First-principles data

We ran MACE-MPA-0 (machine-learned potential) on Cu2 In5 Sr1 (space group C2/m) and found that its formation energy is -0.18 eV/atom.
In experiments on InBi (P4/nmm), the volume is 29.88 Å³/atom (diffraction). We ran LDA on zinc blende indium monobismuthide and found that its volume is 36.4 Å³/atom.